First-principles data

Task: estimate the HSE06 result for Li7Cu [Cmmm] (remark: doubtful: the k-mesh, or the interpolation on it, may be too coarse).
Answer: density of states within about 0.2 eV of the Fermi energy 0.374 states/eV per atom

Q: What does PET-MAD-S 1.6 (machine-learned potential) give for Hg8Ge [I4/mmm] (on the lattice of Au8Ge)?
A: The c$_{44}$ is 8.29 GPa, the VRH Poisson's ratio is 0.472, the polycrystalline longitudinal sound velocity is 3.327 km s⁻¹, the S-wave velocity of the polycrystalline material is 0.765 km s⁻¹ and the Debye temperature from elastic constants is 99.79 K.

Q: What does r2SCAN give for SrV3O8 [P21/m]?
A: The D$_{calc}$ is 3.962 g cm⁻³, the average distance from each atom to its closest neighbor is 1.751 Å, the unit-cell parameter a is 7.379 Å, the unit-cell edge length b is 5.532 Å, the c lattice constant is 8.028 Å and the ∠(a, c) of the conventional cell is 109.5 degrees.

Task: estimate the HSE06 result for HgAg$_{2}$SiS$_{3}$Te [No. 8] ((010) in-plane biaxial strain of -2%).
Answer: first-shell Si bond distance (max.) 2.129 Å and perpendicular strain ε$_{⊥}$ along the (010) normal 2.412 %

Q: What does r2SCAN give for V$_{5}$Ge$_{3}$ [No. 193] (-2% [1$\bar{1}$00] uniaxial strain) (remark: doubtful)?
A: The volume is 14.0 Å3/atom.
In experiments on unstrained V5Ge3 (P63/mcm), the volume is 14.23 Å³/atom (diffraction).

Task: estimate the HSE06 result for Al$_{6}$NiRhCo$_{4}$ [No. 44] (+1% [001] uniaxial strain).
Answer: density of states within about 0.4 eV of the Fermi energy 0.274 states/eV per atom, spin polarization around the Fermi energy 8.30 % and maximum site-projected spin moment 1.256 Bohr magnetons

Task: estimate the r2SCAN-L result for Cu$_{2}$PdTe$_{6}$ [No. 162] ((0001) in-plane biaxial strain of +0.5%).
Answer: density of states within about 0.2 eV of the Fermi energy 0.545 states/eV per atom

Task: estimate the r2SCAN result for PdSi$_{2}$ [No. 58].
Answer: density of states within about 0.2 eV of the Fermi energy 0.284 states/eV per atom and ΔE (vs. C2/m phase) -54.20 meV/atom